[DFT-r2SCAN] PdTeSe (space group P3m1, trigonal): ρλ perpendicular to the c-axis = 15.14 10⁻¹⁶ Ω m², out-of-plane (c-axis) ρλ product = 17.84 10⁻¹⁶ Ω m²
[GFN1-xTB (tight binding)] rhombohedral Bi2Te3 (space group R-3m), at 6 GPa: average volume per atom = 28.0 Å3/atom; vs experiment: Bi2Te3 (R-3m) at ambient pressure: volume = 33.95 Å³/atom (diffraction)
[DFT-PBEsol] TaNaCs2Se4 (space group I-42m, tetragonal): bulk modulus K = 16 GPa
[HISS] L10 NiFe (space group P4/mmm), +2.4% shear strain between [001] and [100] (remark: doubtful: it relaxed to a cell whose proportions differ from the given one's by over 8%; without LO-TO splitting): ω_max(Γ) = 284 cm-1
[CAM-B3LYP] SnMnTl2S4 (space group I-42m, tetragonal) (remark: doubtful: the result may have an error that comes from the set-up or the analysis): maximum site-projected spin moment = 4.512 μB
[DFT-PBEsol] Al5P3Sb2 (space group R3m, rhombohedral): C33 = 138.5 GPa, C44 = 31.61 GPa, Voigt-Reuss-Hill Poisson ratio ν_VRH = 0.274, Vickers hardness predicted by an empirical model = 5.566 GPa, longitudinal sound velocity v_l (polycrystalline) = 5.991 km/s, transverse sound velocity v_t of the polycrystalline aggregate = 3.344 km/s
[DFT-PBEsol] Pb5S4Se (space group R3m, rhombohedral): m_e* = 0.60 m0
[DFT-PBEsol] CuAuZn4 (space group P4/mmm, tetragonal) (remark: without LO-TO splitting): ω_max(Γ) = 191 cm-1
[HSEsol] Au2RaI6 (space group I4/mmm, tetragonal) (remark: doubtful: the cell's symmetry or starting geometry may have kept it from a lower structure): DOS within ~0.2 eV of E_F = 0.329 states/eV per atom
[DFT-PBEsol] Al2Ni2Ge (space group P-3m1, trigonal): average volume per atom = 13.5 Å3/atom
[rVV10] CaClI (space group C2/m): lowest Γ-point phonon frequency excluding acoustic modes (imaginary reported as negative) = 40.81 cm-1
[PET-MAD-S 1.6 (machine-learned potential)] SnCd2GeAs4 (space group I-42m, tetragonal): average volume per atom = 26.8 Å3/atom